Simulation summary

C8H10 (P21/c) / OFR2 / conduction-band effective mass 2.34 m_e
Ir3Co4 (Immm), at 9 GPa / PBEsol / unit-cell parameter a 2.585 Å / b 3.507 Å / cell length c 17.86 Å / mass per unit volume 16.67 g/cm³ / average nearest-neighbor distance 2.502 Å / d_min(Co–first shell) 2.481 Å
Pd3Ga7 (Im-3m, No. 229) / LDA+SOC / computed band gap 0.0 eV
YSc3Pd8Cu4 (Immm, No. 71), uniaxially strained by +1.5% along [001] / PET-OMat-S (machine-learned potential) / strain energy 1.310 meV per atom / uniaxial tensile stress (negative in compression) 1.780 GPa
Ni3In2 (P-3m1, No. 164) / TM / D(E) averaged from about 0.2 eV below to about 0.2 eV above EF 0.818 states/eV per atom
Mg5NiIn (P4/mmm, No. 123) / LDA (remark: doubtful: it includes the strain energy of another functional's geometry) / enthalpy of formation -0.1 eV atom⁻¹
Cr3NiSi4 (R3, No. 146) / SevenNet-0 (machine-learned potential) / B0 160 GPa
Hf2RuPt (Pmmm, No. 47) / OFR2 / D(E) averaged from about 0.4 eV below to about 0.4 eV above EF 0.755 states/eV per atom
Sr2HfIrO6 (C2/m, No. 12), P = 10 GPa / vdW-DF2 / D(E) averaged from about 0.2 eV below to about 0.2 eV above EF 0.471 states/eV per atom / spin polarization near the Fermi level -61.56 % / largest local magnetic moment (spin contribution) 0.589 μB
C18H14N2O2S2 (P21/c) / HLE17 / computed band gap 2.1 eV [expt.: optical gap = 2.46 eV (diffuse reflectance)]
PbHfN2O8 (P-3, No. 147) / HSE06 / computed Eg^dir 5.661 eV
WMoO6, free-standing 2D crystal, biaxially strained in plane by +0.8% / TASK (remark: doubtful) / ionization energy 8.7 eV